{"formula": "rock salt zinc oxide", "sg": "Fm3̄m, #225", "expt.": "ZnO (P63mc): highest zone-centre phonon 551.7 cm⁻¹ (single crystal, 10 K, inelastic neutron scattering)", "xc": "PET-OMAD-S (machine-learned potential)", "remark": "without LO-TO splitting", "highest Γ-point phonon frequency [1/cm]": 249}
{"formula": "ordered Cs₀.₂₅K₀.₇₅Cl", "sg": "Cmmm, #65", "case": "+1.5% biaxial strain in the (010) plane", "xc": "HSE06", "remark": "without LO-TO splitting", "highest Γ-point phonon frequency [1/cm]": 152}
{"formula": "Ti3NbN4", "sg": "I4/mmm", "xc": "PBEsol", "remark": "without LO-TO splitting", "highest Γ-point phonon frequency [1/cm]": 595}
{"formula": "As4 Te3", "sg": "R3̄m, #166", "case": "at 1.5 GPa", "xc": "LDA", "remark": "without LO-TO splitting", "highest Γ-point phonon frequency [1/cm]": 221}
{"formula": "cesium strontium bromide", "sg": "Pnma, #62", "xc": "r2SCAN", "remark": "without LO-TO splitting", "highest Γ-point phonon frequency [1/cm]": 178}
{"formula": "Ag2 Ca1 Sn3", "sg": "P6/mmm, #191", "xc": "HSEsol", "remark": "without LO-TO splitting", "highest Γ-point phonon frequency [1/cm]": 189}
{"formula": "SrMg3SnN4", "sg": "Cm", "case": "+0.75% biaxial strain in the (001) plane", "xc": "HSE06", "remark": "without LO-TO splitting", "highest Γ-point phonon frequency [1/cm]": 729}
{"formula": "Rb2Mg2AsSb", "sg": "P4mm", "xc": "r2SCAN", "remark": "without LO-TO splitting", "highest Γ-point phonon frequency [1/cm]": 276}
{"formula": "BaSr3S4", "sg": "P4/mmm", "xc": "r2SCAN", "remark": "without LO-TO splitting", "highest Γ-point phonon frequency [1/cm]": 256}
{"formula": "ordered ZnS₀.₄Se₀.₂Te₀.₄", "sg": "Cm, #8", "case": "+2% biaxial strain in the (001) plane", "xc": "HSE06", "remark": "without LO-TO splitting", "highest Γ-point phonon frequency [1/cm]": 300}
{"formula": "NbWSi", "sg": "Fmmm", "xc": "PBEsol", "remark": "without LO-TO splitting", "highest Γ-point phonon frequency [1/cm]": 465}
{"formula": "Al1 Pd6 Ta1", "sg": "P4/mmm, #123", "xc": "EAM (force field)", "remark": "without LO-TO splitting", "highest Γ-point phonon frequency [1/cm]": 264}
{"formula": "NbInPb", "sg": "Cmcm", "case": "on the lattice of NbInSn", "xc": "PBEsol", "remark": "without LO-TO splitting", "highest Γ-point phonon frequency [1/cm]": 210}
{"formula": "Pt2PdGe", "sg": "Fmmm", "xc": "PET-OMat-S (machine-learned potential)", "remark": "without LO-TO splitting", "highest Γ-point phonon frequency [1/cm]": 236}
{"formula": "iron trigallide", "sg": "P4₂/mnm, #136", "expt.": "highest zone-centre phonon 332 cm⁻¹ (at 300 K, by infrared reflectance, on a single crystal)", "xc": "r2SCAN", "remark": "without LO-TO splitting", "highest Γ-point phonon frequency [1/cm]": 346}
{"formula": "S7 Se3 Sn3 Ti2", "sg": "P3m1, #156", "xc": "PET-OMAD-S+D3(BJ) (machine-learned potential)", "remark": "without LO-TO splitting", "highest Γ-point phonon frequency [1/cm]": 368}
{"formula": "Al1 Co1 Mn2", "sg": "F4̄3m, #216", "xc": "CHGNet 0.3.0 (machine-learned potential)", "remark": "without LO-TO splitting", "highest Γ-point phonon frequency [1/cm]": 311}
{"formula": "Bi2 Cl2 S1 Te1", "sg": "P3m1, #156", "case": "+2% uniaxial strain along [0001], other dimensions held", "xc": "LDA", "remark": "without LO-TO splitting", "highest Γ-point phonon frequency [1/cm]": 253}
{"formula": "SnSi4Ge2C", "sg": "Pm", "case": "+2% biaxial strain in the (001) plane", "xc": "HSE06", "remark": "without LO-TO splitting", "highest Γ-point phonon frequency [1/cm]": 749}
{"formula": "Pb4HgZnTe6", "sg": "P3m1", "xc": "SevenNet-l3i5 (machine-learned potential)", "remark": "without LO-TO splitting", "highest Γ-point phonon frequency [1/cm]": 148}
{"formula": "Se2 Te1 Zn3", "sg": "Imm2, #44", "case": "+3% biaxial strain in the (001) plane", "xc": "r2SCAN", "remark": "without LO-TO splitting", "highest Γ-point phonon frequency [1/cm]": 206}
{"formula": "scandium dioxide", "sg": "C2/m, #12", "case": "+3% uniaxial strain along [100], other dimensions held", "xc": "PET-OMat-S+D3(BJ) (machine-learned potential)", "remark": "without LO-TO splitting", "highest Γ-point phonon frequency [1/cm]": 888}
{"formula": "Mg2HgSeTe2", "sg": "Cm", "case": "on the lattice of Cd2HgSeTe2", "xc": "MACE-MPA-0 (machine-learned potential)", "remark": "without LO-TO splitting", "highest Γ-point phonon frequency [1/cm]": 240}
{"formula": "6H-cadmium iodide", "sg": "P3m1, #156", "xc": "LDA", "remark": "without LO-TO splitting", "highest Γ-point phonon frequency [1/cm]": 155}
{"formula": "ordered LiBa₀.₅Ca₀.₅P", "sg": "P3̄m1, #164", "xc": "LDA", "remark": "without LO-TO splitting", "highest Γ-point phonon frequency [1/cm]": 427}
{"formula": "hexagonal InFeO₃", "case": "at 6 GPa", "xc": "r2SCAN", "remark": "not the ground state; without LO-TO splitting", "highest Γ-point phonon frequency [1/cm]": 675}
{"formula": "ScAuO2", "sg": "R-3m", "xc": "r2SCAN", "remark": "without LO-TO splitting", "highest Γ-point phonon frequency [1/cm]": 669}
{"formula": "SrNi3Si2", "sg": "P6/mmm", "xc": "vdW-DF2", "remark": "without LO-TO splitting", "highest Γ-point phonon frequency [1/cm]": 287}
{"formula": "Ru3Zn2Si", "sg": "Cmmm", "xc": "HSE06", "remark": "without LO-TO splitting", "highest Γ-point phonon frequency [1/cm]": 392}
{"formula": "ordered Ga₀.₂₅Al₀.₇₅As₀.₇₅Sb₀.₂₅", "sg": "R3m, #160", "xc": "GFN1-xTB (tight binding)", "remark": "without LO-TO splitting", "highest Γ-point phonon frequency [1/cm]": 345}
{"formula": "Al6 Ca1 Pd1", "sg": "P4/mmm, #123", "case": "-0.8% biaxial strain in the (001) plane", "xc": "PBEsol", "remark": "without LO-TO splitting", "highest Γ-point phonon frequency [1/cm]": 401}
{"formula": "Cu2Sb-type MnAlGe", "sg": "P4/nmm", "case": "+2% uniaxial strain along [001]", "xc": "SevenNet-0 (machine-learned potential)", "remark": "without LO-TO splitting", "highest Γ-point phonon frequency [1/cm]": 293}